DFT results

- rhombohedral C₂TaZr in R3̄m, rhombohedral, neutral vacant Zr site, relative to the pure elements, supercell of 28 atoms: DFT-PBEsol formation energy 6.57 eV
- orthorhombic MoO₆W in Pmn2₁, orthorhombic: HSE06@PBE calculated band gap 2.84 eV
- tetragonal Hf₂N₂O in I4/mmm, tetragonal, neutral vacant N site, relative to the pure elements, supercell of 25 atoms: DFT-r2SCAN (remark: doubtful) formation energy 4.89 eV
- monoclinic AgIn₂NaS₄ in C2, monoclinic: DFT-PBEsol volume 25.1 Å³/atom
- NaLi2Cu3Cl6 in P31m: PBE+U energy of mixing from LiCuCl2 and NaCuCl2 in the P3m1 structure -6.547 meV/atom
- rhombohedral BiLi₂NbO₆ in R3̄, rhombohedral: DFT-PBEsol hole mass (harmonic mean over directions) 2.133 m_e, shear modulus (Hill average) 76.86 GPa, Young's modulus (Hill average) 192.0 GPa, elastic constant C11 227.7 GPa, elastic constant C12 57.13 GPa
- SbScTe₃, Pb on the Sc site in a sheet, on 1 of 4 sublattice sites: revTPSS (remark: doubtful: it includes the strain energy of another functional's geometry) substitution energy 2.86 eV
- orthorhombic Co₂MoSi₂Ti(100) slab in Pmn2₁, orthorhombic, slab thickness = 3.6 Å: DFT-PBE work function 4.55 eV
- rhombohedral Cd₅S₄Se(112̄0) slab in R3m, rhombohedral, slab thickness = 4.2 Å: AM05 (remark: doubtful: it includes the strain energy of another functional's geometry) surface energy 0.33 J/m2
- rhombohedral N₈Sn₃Zr₃ in R3̄m, rhombohedral: PET-OMat-S (machine-learned potential) bulk modulus 169 GPa
- In3P2As in I-4m2: DFT-PBE lattice constant a 4.270 Å, lattice constant c 18.08 Å, density 4.850 g/cm³, mean distance to the nearest neighbour 2.603 Å, shortest distance between two atoms 2.592 Å
- rhombohedral Al₂LaO₆Y in R32, rhombohedral: optB88-vdW calculated widest gap near the Fermi level 4.759 eV, calculated gap between filled and empty levels 4.759 eV
- rhombohedral CaO₄Zn₃ in R3m, rhombohedral, F on the O site (site 2 of 4), x_F = 25%: PBEsol+U (remark: doubtful) net spin moment of the cell 0.171 μB, largest spin moment on one atom 0.027 μB
- monoclinic Pt₃S₃Se₂Te in Cm, monoclinic, Fe on the Pt site (next to 3 S, 1 Se and 2 Te), on 1 of 9 sublattice sites: rev-vdW-DF2 substitution energy 0.26 eV
- defect chalcopyrite CdGa2S4 in I-4, P substituting for S, 1 in 20: HSE06@PBE calculated gap between filled and empty levels 1.683 eV, net spin moment of the cell 1 μB, largest spin moment on one atom 0.282 μB
- rhombohedral BrClNi in R3m, rhombohedral, free-standing 2D crystal, 1 layer thick: DFT (LDA) formation energy -0.67 eV/atom
- cubic AuIrMo₆ in Pm3̄, cubic, In on the Au site, on 1 of 4 sublattice sites: r²SCAN+D3(BJ)-ATM (remark: doubtful: the average over energy may be far from the value at the Fermi level itself, and can even change the other way) density of states within about 0.4 eV of the Fermi level 0.939 states/eV per atom
- ZrOS in P213: DFT (LDA) calculated smallest direct gap 2.910 eV
- rhombohedral CHfNTi in R3m, rhombohedral, Na on the Hf site, on 1 of 7 sublattice sites: DFT-PBE lattice constant a 3.150 Å, lattice constant c 15.46 Å, mean distance from the doped site to its 6 nearest neighbours 2.350 Å, change in volume per atom -0.052 %
- rhombohedral MgGeO₃ (magnesium metagermanate) in R32, rhombohedral, neutral vacant Ge site, relative to the pure elements, supercell of 40 atoms: MACE-MPA-0 (machine-learned potential) formation energy 9.71 eV
- trigonal Al₂Co in P3̄m1, trigonal: MEAM (force field) (remark: doubtful: it relaxed to a cell whose proportions differ from the given one's by over 8%) shear modulus (Hill average) 58.67 GPa, Young's modulus (Hill average) 151.8 GPa, elastic constant C11 227.6 GPa, elastic constant C12 115.3 GPa, elastic constant C13 87.85 GPa, elastic constant C33 130.1 GPa
- monoclinic AsPS₃ in P2₁/c, monoclinic, free-standing 2D crystal, 1 layer thick: PBE+D3(BJ) cleavage energy 0.33 J/m2
- orthorhombic O₄TiV(010) slab in Cmmm, orthorhombic, slab thickness = 6.5 Å: RPBE work function 4.98 eV
- GeSi7 in Cmm2, (010) surface, 4.7 Å film, hydrogen-capped: DFT-PBEsol ionization energy 5.07 eV
- trigonal C₃Hf₂Zr in P3̄m1, trigonal: WC (remark: doubtful: it includes the strain energy of another functional's geometry) formation energy -1.05 eV/atom
- cubic OsSe₂ (osmium diselenide) in Pa3̄, cubic, (001) surface, slab thickness = 8.9 Å: DFT-r2SCAN (remark: doubtful: it includes the strain energy of another functional's geometry) surface energy 1.25 J/m2
- Au (gold), substitutional Al impurity, on 1 of 27 sublattice sites: DFT-PBEsol lattice constant a 4.098 Å, mean distance from the doped site to its 12 nearest neighbours 2.860 Å, change in volume per atom -0.408 %
- AlN (aluminium nitride), free-standing 2D crystal: PBE+D3 mean in-plane Young's modulus of the sheet 115.7 N/m
- rhombohedral KSbO₃ (potassium metaantimonate) in R3̄, rhombohedral, (112̄0) surface, slab thickness = 5.4 Å: DFT-PBEsol surface energy 0.66 J/m2
- monoclinic Se₄SnTa in P2/m, monoclinic, free-standing 2D crystal, 1 layer thick: DFT-r2SCAN density of states within about 0.2 eV of the Fermi level 0.400 states/eV per atom
- stishovite (silicon(IV) oxide) in P4₂/mnm, tetragonal, (110) surface, slab thickness = 5.9 Å: HSE06@PBE calculated smallest direct gap 6.208 eV; vs measured: bulk SiO2 (P42/mnm): optical gap 8.75 eV (single crystal, 290 K, optical absorption threshold)
- tetragonal AgAl₃La in I4mm, tetragonal: DFT-PBE density of states within about 0.4 eV of the Fermi level 0.317 states/eV per atom